## CsLaNb2O7 (P4/mmm), -2% uniaxial strain along [100]
DFT (PBE) results
unit cell dimension c: 11.62 Å
mass density: 5.396 g/cm^3
mean nearest-neighbour distance: 2.124 Å
minimum first-shell coordination distance d_min of O: 1.787 Å
distance from O to its farthest first-shell neighbor: 2.318 Å
mean transverse normal strain: 0.485 %
experimental value: unstrained CsLaNb2O7 (P4/mmm): a = 3.908, c = 11.16 Å (296 K, diffraction)

## rhombohedral Zn₂CdMg₂O₅ (No. 160), biaxial ε∥ = +1.5%, (101̄0) plane
DFT (PBE) results
unit cell dimension c: 41.94 Å
mass density: 4.628 g/cm^3
mean nearest-neighbour distance: 2.021 Å
minimum first-shell coordination distance d_min of Cd: 2.184 Å
distance from Cd to its farthest first-shell neighbor: 2.254 Å
(101̄0) out-of-plane strain: -1.522 %

## Ba2ZrTiO6 (P4/mmm), -2.4% biaxial strain in the (100) plane
DFT (PBEsol) results
unit cell dimension c: 4.008 Å
mass density: 6.429 g/cm^3
mean nearest-neighbour distance: 2.144 Å
minimum first-shell coordination distance d_min of Zr: 2.004 Å
distance from Zr to its farthest first-shell neighbor: 2.092 Å
(100) out-of-plane strain: 1.598 %

## hexagonal AlTi₆SiC₄ (No. 187), uniaxial strain ε = -2% along [112̄0]
DFT (PBE) results
unit cell dimension c: 18.25 Å
mass density: 4.402 g/cm^3
mean nearest-neighbour distance: 2.208 Å
minimum first-shell coordination distance d_min of C: 2.064 Å
distance from C to its farthest first-shell neighbor: 2.210 Å
mean transverse normal strain: 0.402 %
experimental value: unstrained Ti3Si0.5Al0.5C2 (alloy, P63/mmc): density 4.35 g/cm³ (polycrystal, 298 K)

## wurtzite AlSb (P63mc), -1% biaxial strain in the (10-10) plane
DFT (PBE) results
unit cell dimension c: 7.161 Å
mass density: 4.141 g/cm^3
mean nearest-neighbour distance: 2.682 Å
minimum first-shell coordination distance d_min of Al: 2.682 Å
distance from Al to its farthest first-shell neighbor: 2.692 Å
(101̄0) out-of-plane strain: 0.636 %
experimental value: unstrained AlSb (F-43m): density 4.18 g/cm³ (solid at its melting point)

## B8 magnesium telluride, biaxial ε∥ = +2%, (101̄0) plane
DFT (PBEsol) results
unit cell dimension c: 6.943 Å
mass density: 4.781 g/cm^3
mean nearest-neighbour distance: 2.949 Å
minimum first-shell coordination distance d_min of Te: 2.949 Å
distance from Te to its farthest first-shell neighbor: 2.992 Å
(101̄0) out-of-plane strain: -1.574 %
experimental value: unstrained MgTe (wurtzite, P63mc): density 3.85 g/cm³

## BSb (P-6m2)
rev-vdW-DF2 results
remark: doubtful
unit cell dimension c: 7.666 Å

## hexagonal InTe (indium monotelluride) (No. 194), uniaxial strain ε = +0.8% along [112̄0]
PBE+D3(BJ) results
unit cell dimension c: 17.55 Å
mass density: 5.658 g/cm^3
mean nearest-neighbour distance: 2.825 Å
minimum first-shell coordination distance d_min of Te: 2.860 Å
distance from Te to its farthest first-shell neighbor: 2.863 Å
mean transverse normal strain: -0.199 %
experimental value: unstrained InTe (tetragonal, I4/mcm): density 6.29 g/cm³

## rhombohedral GeBiSbTe₄ (No. 160), uniaxial strain ε = +2.4% along [11̄00]
rev-vdW-DF2 results
unit cell dimension c: 40.96 Å
mass density: 6.753 g/cm^3
mean nearest-neighbour distance: 3.025 Å
minimum first-shell coordination distance d_min of Bi: 3.092 Å
distance from Bi to its farthest first-shell neighbor: 3.228 Å
mean transverse normal strain: -0.762 %

## hexagonal AgZr₅Sb₃ (No. 193), uniaxial strain ε = -0.8% along [112̄0]
DFT (PBE) results
unit cell dimension c: 5.906 Å
mass density: 7.965 g/cm^3
mean nearest-neighbour distance: 2.907 Å
minimum first-shell coordination distance d_min of Sb: 2.952 Å
distance from Sb to its farthest first-shell neighbor: 3.105 Å
mean transverse normal strain: 0.203 %

## low quartz (silicon dioxide), biaxial ε∥ = -1.2%, (101̄0) plane
DFT (PBE) results
unit cell dimension c: 5.451 Å
mass density: 2.534 g/cm^3
mean nearest-neighbour distance: 1.635 Å
minimum first-shell coordination distance d_min of Si: 1.635 Å
distance from Si to its farthest first-shell neighbor: 1.639 Å
(101̄0) out-of-plane strain: 0.396 %
experimental value: unstrained SiO2 (quartz (low, below 573 C), P3121): a = 4.913, c = 5.404 Å; unstrained SiO2 (α-quartz (low quartz), P3121): density 2.65 g/cm³

## Ni3S2 (R32), -1.6% uniaxial strain along [11-20]
DFT (PBEsol) results
unit cell dimension c: 7.023 Å
mass density: 6.241 g/cm^3
mean nearest-neighbour distance: 2.203 Å
minimum first-shell coordination distance d_min of Ni: 2.201 Å
distance from Ni to its farthest first-shell neighbor: 2.505 Å
mean transverse normal strain: 0.557 %
experimental value: unstrained Ni3S2 (heazelwoodite, rhombohedral, R32): a = 5.746, c = 7.134 Å; unstrained Ni3S2 (heazlewoodite, rhombohedral, R32): density 5.867 g/cm³ (298 K)

## MgFe2O4 (I41/amd), -0.8% uniaxial strain along [100]
DFT (PBEsol) results
unit cell dimension c: 8.633 Å
mass density: 4.444 g/cm^3
mean nearest-neighbour distance: 1.987 Å
minimum first-shell coordination distance d_min of O: 1.980 Å
distance from O to its farthest first-shell neighbor: 2.058 Å
mean transverse normal strain: 0.234 %
experimental value: unstrained MgFe2O4 (spinel, Fd-3m): density 4.52 g/cm³ (X-ray density)

## tetragonal Hf₄ScN₅ (No. 87), uniaxial strain ε = -3% along [110]
DFT (PBE) results
unit cell dimension c: 4.539 Å
mass density: 12.07 g/cm^3
mean nearest-neighbour distance: 2.220 Å
minimum first-shell coordination distance d_min of Hf: 2.218 Å
distance from Hf to its farthest first-shell neighbor: 2.275 Å
mean transverse normal strain: 0.685 %

## hexagonal MnTe (manganese(II) telluride) (No. 194), biaxial ε∥ = +0.5%, (112̄0) plane
DFT (PBEsol) results
remark: doubtful
unit cell dimension c: 6.271 Å
experimental value: unstrained MnTe (NiAs type (B8), P63/mmc): a = 4.13, c = 6.71 Å

## tetragonal SnCdO₂ (No. 99)
PBE+D3(BJ) results
remark: doubtful
unit cell dimension c: 4.326 Å

## rhombohedral GeSi₉ (No. 160), uniaxial strain ε = +2% along [11̄00]
DFT (PBE) results
unit cell dimension c: 47.41 Å
mass density: 2.577 g/cm^3
mean nearest-neighbour distance: 2.373 Å
minimum first-shell coordination distance d_min of Ge: 2.401 Å
distance from Ge to its farthest first-shell neighbor: 2.425 Å
mean transverse normal strain: -0.383 %

## tetragonal SnNiSrH (No. 129), biaxial ε∥ = +2.4%, (100) plane
DFT-LDA results
unit cell dimension c: 8.100 Å
mass density: 5.902 g/cm^3
mean nearest-neighbour distance: 2.463 Å
minimum first-shell coordination distance d_min of Ni: 2.469 Å
distance from Ni to its farthest first-shell neighbor: 2.488 Å
(100) out-of-plane strain: -1.360 %

## hexagonal InScZrC (No. 187), biaxial ε∥ = -3%, (101̄0) plane
DFT (r2SCAN) results
unit cell dimension c: 14.65 Å
mass density: 6.181 g/cm^3
mean nearest-neighbour distance: 2.470 Å
minimum first-shell coordination distance d_min of Sc: 2.295 Å
distance from Sc to its farthest first-shell neighbor: 2.361 Å
(101̄0) out-of-plane strain: 1.604 %

## Fe2PtNi9 (P4/mmm), -2% uniaxial strain along [100]
DFT (PBE) results
unit cell dimension c: 10.80 Å
mass density: 10.11 g/cm^3
mean nearest-neighbour distance: 2.482 Å
minimum first-shell coordination distance d_min of Pt: 2.520 Å
distance from Pt to its farthest first-shell neighbor: 2.615 Å
mean transverse normal strain: 0.795 %

## rhombohedral Zn₄MgS₃Se₂ (No. 160), uniaxial strain ε = +2.4% along [11̄00]
DFT (PBE) results
unit cell dimension c: 48.43 Å
mass density: 4.015 g/cm^3
mean nearest-neighbour distance: 2.409 Å
minimum first-shell coordination distance d_min of S: 2.356 Å
distance from S to its farthest first-shell neighbor: 2.471 Å
mean transverse normal strain: -0.685 %

## rhombohedral Ge₂SiN₄ (No. 160), biaxial ε∥ = +1.5%, (112̄0) plane
DFT (PBEsol) results
unit cell dimension c: 14.18 Å
mass density: 5.654 g/cm^3
mean nearest-neighbour distance: 1.884 Å
minimum first-shell coordination distance d_min of Ge: 1.880 Å
distance from Ge to its farthest first-shell neighbor: 2.034 Å
(112̄0) out-of-plane strain: -0.553 %

## orthorhombic Zn₂CdMn₃ (No. 65)
DFT (PBEsol) results
remark: doubtful
unit cell dimension c: 3.699 Å
⟨d⟩ from the Cd site to its 12 NNs: 2.728 Å

## tetragonal TiNbHf₂O₈ (No. 111)
DFT (PBEsol) results
remark: doubtful: the cell may not be fully relaxed
unit cell dimension c: 4.962 Å
minimum first-shell coordination distance d_min of Ti: 1.864 Å
distance from Ti to its farthest first-shell neighbor: 1.864 Å

## tetragonal WS₃ (tungsten trisulphide) (No. 129)
DFT (PBE) results
remark: doubtful
unit cell dimension c: 6.405 Å

## tetragonal NbTiSr₂O₆ (No. 123), uniaxial strain ε = +0.5% along [100]
DFT (PBE) results
unit cell dimension c: 7.998 Å
mass density: 5.307 g/cm^3
mean nearest-neighbour distance: 2.149 Å
minimum first-shell coordination distance d_min of Sr: 2.743 Å
distance from Sr to its farthest first-shell neighbor: 2.926 Å
mean transverse normal strain: -0.108 %

## NaAu4Bi2 (R-3m)
DFT (PBEsol) results
remark: doubtful
unit cell dimension c: 24.32 Å

## hexagonal NbMg₁₄Na (No. 187), biaxial ε∥ = +3%, (112̄0) plane
DFT (PBEsol) results
unit cell dimension c: 10.46 Å
mass density: 2.058 g/cm^3
mean nearest-neighbour distance: 3.068 Å
minimum first-shell coordination distance d_min of Nb: 3.028 Å
distance from Nb to its farthest first-shell neighbor: 3.230 Å
(112̄0) out-of-plane strain: -1.902 %

## MgZn3O4 (R3m), -2% uniaxial strain along [1-100]
DFT (PBEsol) results
unit cell dimension c: 31.60 Å
mass density: 5.010 g/cm^3
mean nearest-neighbour distance: 1.968 Å
minimum first-shell coordination distance d_min of Zn: 1.970 Å
distance from Zn to its farthest first-shell neighbor: 1.979 Å
mean transverse normal strain: 0.743 %

## GeZnO2 (P4mm)
rev-vdW-DF2 results
remark: doubtful
unit cell dimension c: 4.195 Å

## tetragonal Ni₆FeMn (No. 123), biaxial ε∥ = +1.5%, (100) plane
DFT (PBE) results
unit cell dimension c: 7.217 Å
mass density: 8.434 g/cm^3
mean nearest-neighbour distance: 2.496 Å
minimum first-shell coordination distance d_min of Mn: 2.514 Å
distance from Mn to its farthest first-shell neighbor: 2.572 Å

## tetragonal Ni₂BaAs₂ (No. 139), uniaxial strain ε = +3% along [001]
DFT (PBEsol) results
unit cell dimension c: 12.11 Å
mass density: 6.935 g/cm^3
mean nearest-neighbour distance: 2.537 Å
minimum first-shell coordination distance d_min of Ni: 2.328 Å
distance from Ni to its farthest first-shell neighbor: 2.328 Å
mean transverse normal strain: -1.237 %
experimental value: unstrained Ni2BaAs2 (I4/mmm): a = 4.144, c = 11.633 Å (powder XRD)